First-principles data

rev-vdW-DF2 predicts that Te replacing Se in Zr$_3$S$_4$Se$_2$ in P-3m1 (1 in 14) (remark: doubtful: it includes the strain energy of another functional's geometry) has a ΔE$_{sub}$ of 0.80 eV.
DD-r2SCANH predicts that neutral antisite S on the Se sublattice in AlPS$_2$Se$_2$ in P222 (24-atom cell) has a theoretical largest E$_g$ near the Fermi energy of 3.406 eV and a theoretical E$_{LUMO}$ − E$_{HOMO}$ of 3.406 eV.
PBEsol+D3(BJ) predicts that Bi replacing Sn in a sheet of Sn$_2$GeS$_2$Se$_4$ (25% Bi) has a theoretical E$_{LUMO}$ − E$_{HOMO}$ of 0.000 eV.
PBEsol predicts that WMo$_2$Ga in P4$_2$/mmc has a cell volume per atom of 14.9 Å³ per atom.
r²SCAN predicts that the (100) facet of Cs2PdI2Cl4 in I4/mmm (t_film = 12.1 Å) has a surface formation energy of 0.15 J/m².
PET-MAD-S 1.6 (machine-learned potential) gives AgF$_2$ in I4/mcm a ΔH$_f$ of -1.32 eV/atom. Measurements on AgF2 (Pbca) find a formation enthalpy of -370 kJ/mol, or -1.28 eV/atom (298 K).
r2SCAN+D4 predicts that Cs$_2$BaI$_4$ in C2/m has a theoretical minimum direct energy gap of 4.058 eV.
r²SCAN predicts that the (110) face of B1 GaN (13.4 Å film) has a surface formation energy of 2.08 J/m².
r²SCAN predicts that the (100) face of Mn$_4$Co$_3$Ni in I4/mmm (4.0 Å film) has a vacuum work function of 4.40 eV.
HSE06 predicts that Au substituting for Si in Lu2Si2O7 in C2/m (1 in 6) has a theoretical largest E$_g$ near the Fermi energy of 2.169 eV, a theoretical E$_{LUMO}$ − E$_{HOMO}$ of 1.975 eV, a total magnetic moment per cell of 1 μ_B and a largest on-site spin moment of 0.589 μ_B. Measurements on undoped Lu2Si2O7 (C2/m) find an optical gap of 7.15 eV (10 K, exciton peak in synchrotron VUV luminescence excitation).
r²SCAN gives Ni replacing Ta (6-fold site) in ε-TaN in P-62m (1 in 18) a ΔE$_{sub}$ of 3.90 eV.
HSE12s predicts that As replacing O (1-fold site) in a sheet of ZrW$_2$O$_8$ (1 in 24) (remark: doubtful) has an electron affinity (EA) of 5.87 eV.
PET-OMat-S (machine-learned potential) predicts that a neutral Y monovacancy (site 2 of 2) in ordered YSc$_{2.5}$In$_{0.5}$N$_4$ in R3m (48-atom cell, from the pure elements) has an E$_f$ of 7.83 eV.
HSE06 gives Pb replacing Ge in Sc$_3$NiGa$_3$Ge$_2$ in P31m (1 in 6) a N(E) within ~0.4 eV of E$_F$ of 0.387 states/eV per atom.
PBEsol gives the (001) face of Hf$_2$ZnC in Cmcm (4.5 Å film) a N(E) within ~0.2 eV of E$_F$ of 0.686 states/eV per atom.
PBEsol gives BaMgS$_2$ in Pmmn an isotropic aggregate V$_S$ of 2.664 km s⁻¹ and a θ$_D$ from elastic constants of 303.6 K.
vdW-DF-cx predicts that a neutral Br monovacancy in NbCl$_2$BrI in Immm (30-atom cell) (remark: doubtful: the moment doesn't fit the electron count, so bands are partly filled on this k-mesh) has a theoretical largest E$_g$ near the Fermi energy of 0.671 eV and a theoretical E$_{LUMO}$ − E$_{HOMO}$ of 0.000 eV.
r²SCAN gives the (110) face of CaPtZn$_3$ in Cmcm (15.4 Å film) a theoretical energy band gap of 0.00 eV.
PBEsol predicts that the (001) surface of CrRh2Te4 in C2/m (11.8 Å film) has an avg. NN distance r$_{NN}$ of 2.587 Å, a geometric slab thickness excluding atomic radii of 10.96 Å and a shortest interatomic distance d$_{min}$ of 2.547 Å.
HSE03 predicts that the (11-20) face of Ti$_4$CuAl$_3$ in R3m (7.1 Å film) (remark: doubtful: it includes the strain energy of another functional's geometry) has a surface formation energy of 1.65 J/m².
r²SCAN gives Si replacing Ge (site 2 of 3) in ordered Sn$_{0.375}$Ge$_{0.625}$ in Fmm2 (1 in 20) a lattice parameter along the a axis of 8.479 Å, a unit cell dimension b of 8.509 Å, a cell length c of 12.04 Å, a mean dopant–neighbour distance over the 4 closest atoms of 2.539 Å and a change in cell volume per atom of -0.425 %.
PBEsol gives Pd4MgAl3 in Im-3m (remark: doubtful) an enthalpy of mixing ΔH$_{mix}$ from the Pm-3m end members PdAl and PdMg of -21.31 meV atom⁻¹.
GW (G0W0@r2SCAN) gives orthorhombic MgSiN$_2$ in Pna2$_1$ a theoretical largest E$_g$ near the Fermi energy of 5.985 eV and a theoretical E$_{LUMO}$ − E$_{HOMO}$ of 5.985 eV. In experiments on it, the band gap is 5.6 eV (X-ray emission and absorption).
TASK predicts that the (010) face of YWN$_3$ in Pmc2$_1$ (17.7 Å film) has an electron affinity (EA) of 2.62 eV.